Formula  Space group  Case  Theory  Remark  Result  experiment
Na$_2$AgAl$_3$O$_6$ (sodium silver aluminum oxide)  C2/c, No. 15  -  MACE-MPA-0 (machine-learned potential)  -  Voigt–Reuss–Hill shear modulus 68.99 GPa; Young's modulus E in the Hill approximation 178.5 GPa; maximum phonon frequency at Γ (simulation cell) 634.9 1/cm; energy measured from that of the C2/m ordering with an unlike-pair fraction of 67% -8.911 meV per atom; VRH Poisson's ratio 0.293; v$_L$ (polycrystal) 7.278 km s⁻¹  -
w-BN  P63mc  +3.38% shear strain between [1-100] and [11-20]  PET-OMAD-S (machine-learned potential)  -  strain energy 7.513 meV per atom; τ 12.18 GPa  -
HfTiGe2Si2  F222  -1.2% biaxial strain in the (001) plane  DFT-r2SCAN  -  density of states within about 0.2 eV of the Fermi energy 0.327 states/eV per atom; strain energy 3.887 meV per atom; average of the two in-plane principal stresses (tension taken as positive) -3.464 GPa  -
LiV2O5  Pnma  -  optB88-vdW  doubtful: it includes the strain energy of another functional's geometry  formation enthalpy -2.77 eV/atom  -
SrCaVO$_4$ (strontium calcium vanadium oxide)  I4mm, No. 107  -0.8% uniaxial strain along [001]  revPBE  -  magnetic moment per atom 0.12 Bohr magnetons per atom  -
BiInSb$_2$Te$_6$  -  two-dimensional structure  DFT-r2SCAN  doubtful  electron affinity 4.54 eV  -
matlockite-type BaFI  P4/nmm  -2.25% uniaxial strain along [110]  DFT-r2SCAN  doubtful: it relaxed to a cell whose proportions differ from the given one's by over 8%; without LO-TO splitting  maximum zone-center phonon frequency (no LO-TO splitting) 252 1/cm  -
Y$_2$ZrO$_5$ (yttrium zirconium oxide)  C2/c, No. 15  -  DFT-PBE  -  directional harmonic mean hole mass ⟨1/m$_h$*⟩⁻¹ 2.961 m_e  -
vacancy-ordered double perovskite rubidium hexachlorotellurate  -  -2.4% biaxial strain in the (001) plane  DFT (LDA)  -  atomic volume 25.8 A^3/atom  unstrained Rb2TeCl6 (Fm-3m): volume 29.77 Å³/atom (diffraction)
lithium ditungstate (Li$_2$W$_2$O$_7$)  P-1, No. 2  +2% biaxial strain in the (001) plane, other dimensions held  GLLB-SC  doubtful  directional harmonic mean hole mass ⟨1/m$_h$*⟩⁻¹ 5.643 m_e  -
M'-yttrium tantalate  -  +1% biaxial strain in the (100) plane, other dimensions held  TPSS  doubtful: the k-points may have missed a band edge, or a crossing of bands  electron effective mass m* 1.71 m_e  -
HfZr2TaO8  P-4m2  -1% biaxial strain in the (100) plane  DFT-PBEsol  -  unit-cell edge length c 10.10 angstrom; D$_{calc}$ 8.679 g/cm³; average nearest-neighbor distance 2.067 angstrom; smallest first-neighbour distance of zirconium 2.069 angstrom; largest Zr–ligand distance in the first coordination shell 2.341 angstrom; lattice strain perpendicular to the (100) planes 0.786 %  -
ReS₄V  -  two-dimensional crystal, +1% equibiaxial in-plane strain  DFT-HSE06  -  electron affinity 4.59 eV  -
A-type yttrium oxide  P-3m1, No. 164  -  PBE0  -  calculated lowest direct band-gap energy E$_{dir}$ 6.919 eV  Y2O3 (Ia-3): band gap 5.5 eV
InAlSb$_2$ (indium aluminum antimonide)  P3m1, No. 156  +1% biaxial strain in the (0001) plane  DFT-HSE06  -  calculated lowest direct band-gap energy E$_{dir}$ 0.961 eV  -
In$_2$ScAlN$_4$ (indium scandium aluminum nitride)  Pm, No. 6  +1% biaxial strain in the (100) plane  DFT-PBEsol  -  largest Al–ligand distance in the first coordination shell 2.008 angstrom; lattice strain perpendicular to the (100) planes -0.680 %  -